First-principles data

r²SCAN gives indium substituting for chromium in CrReO<sub>4</sub> [P-43m, #215] (1 of 8 replaced) a net spin moment of the cell of 35 μB and a largest spin moment on one atom of 3.394 μB. GGA-PBEsol gives a neutral nitrogen vacancy (site 4 of 4) in In<sub>3</sub>AlN<sub>4</sub> [P3m1, #156] (32 atoms per supercell) a mean outward shift of the defect site's first shell of neighbours of -0.075 Å and a largest shift of a host atom of 0.093 Å. GGA-PBEsol gives gallium substituting for indium in chalcopyrite CuInSe<sub>2</sub> (1 of 8 replaced) a substitution energy of -0.13 eV. GGA-PBEsol gives the (001) surface of TiRuGe [P4/nmm] (6.1 Å film) a mean distance to the nearest neighbour of 2.582 Å, a distance between the film's outermost nuclei of 3.373 Å and a shortest distance between two atoms of 2.576 Å. GGA-PBE gives ZrTi3N4 [R-3m] a computed band gap of 0.00 eV. rev-vdW-DF2 predicts that the (010) face of PtSeTe [Cm, #8] (thickness t = 7.8 Å) has a density of states within about 0.2 eV of the Fermi level of 0.562 states/eV per atom. MACE-MPA-0 (machine-learned potential) predicts that Ge substituting for P in Al5PAs4 [R3m] (1 in 4) has a substitution energy of 1.67 eV. PBE+D3(BJ) gives the (11-20) surface of Sr2NF [R-3m] (5.7 Å film) (remark: doubtful: it includes the strain energy of another functional's geometry) a surface energy of 1.25 J/m². GGA-PBE predicts that a (100) film of In (about 8 Å thick) (remark: doubtful) has a density of states within about 0.2 eV of the Fermi level of 0.373 states/eV per atom. GGA-PBE predicts that a neutral germanium vacancy in Sn<sub>3</sub>GeTe<sub>4</sub> [R3m, #160] (32-site supercell, all Δμ = 0 relative to the elemental phases) has a defect formation energy of 0.75 eV. PBEsol+D3(BJ) predicts that Al3In2GaP3As3 [Cm] (remark: doubtful: it includes the strain energy of another functional's geometry) has an energy of mixing from AlGaPAs and AlInPAs in the R3m structure of -2.030 meV/atom. HSE predicts that I substituting for Se in MgAl2S2Se2 [R-3m] (under -2.4% of biaxial strain in the (0001) plane (on the ordered crystal's own axes), 12.5% I) (remark: doubtful) has a net spin moment of the cell of 0.500 μB and a largest spin moment on one atom of 0.028 μB. When GeCrTe3 (R-3) is measured, the ordered moment is 3 μB (layered van der Waals crystal, ferromagnetic, single crystal, for Cr, 10 K, magnetization). PBE+D3(BJ) gives GeCrTe<sub>3</sub> [R-3, #148] a largest spin moment on one atom of 2.805 μB. HSE06@PBE gives a (0001)-cut slab of SiO<sub>2</sub> (around 9 angstroms thick, outermost oxygen swapped out for sulfur) a computed band gap of 4.23 eV. When the (110) surface of AlSb (F-43m) is measured, the ionisation energy is 5.22 eV (single crystal, (110) face, 2e+17 carriers per cm³, 300 K, p-type, photoemission threshold). LDA predicts that the (110) face of zinc-blende AlSb (thickness t = 4.4 Å) has an ionization potential of 5.34 eV. GGA-PBEsol predicts that the (100) face of Co<sub>4</sub>Pd<sub>3</sub> [C2/m, #12] (thickness t = 5.2 Å) has a mean distance to the nearest neighbour of 2.464 Å, a distance between the film's outermost nuclei of 4.573 Å and a shortest distance between two atoms of 2.376 Å. r²SCAN predicts that the (11-20) surface of LiAlS2 [R3m] (11.3 Å film) has a computed smallest direct gap of 2.972 eV. PET-OMat-S (machine-learned potential) predicts that Hf2ZrSTeSe4 [Cm] (remark: doubtful: it includes the strain energy of another functional's geometry) has an energy of formation of -1.29 eV per atom. r²SCAN predicts that a (100)-cut slab of WP (around 9 angstroms thick, outermost phosphorus swapped out for antimony) has a density of states within about 0.2 eV of the Fermi level of 0.561 states/eV per atom. HSE06@PBE predicts that the (11-20) face of InGaAlN<sub>3</sub> [P3m1, #156] (thickness t = 9.8 Å) has a computed smallest direct gap of 2.069 eV. SCAN gives the (0001) face of phenacite-type Ge<sub>3</sub>N<sub>4</sub> (thickness t = 4.6 Å) an ionization potential of 6.33 eV. PBE+D3(BJ) predicts that the (100) surface of CaZn2Ge2 [P4/nmm] (6.3 Å film) has a work function of 4.13 eV. BLYP gives a neutral oxygen vacancy (site 3 of 4) in Re<sub>2</sub>MoO<sub>9</sub> [Cmmm, #65] (24 atoms per supercell) (remark: doubtful) a density of states within about 0.4 eV of the Fermi level of 0.385 states/eV per atom. GGA-PBE gives the (100) surface of Ag4TiS4 [I-42m] (5.9 Å film) a computed smallest direct gap of 1.473 eV.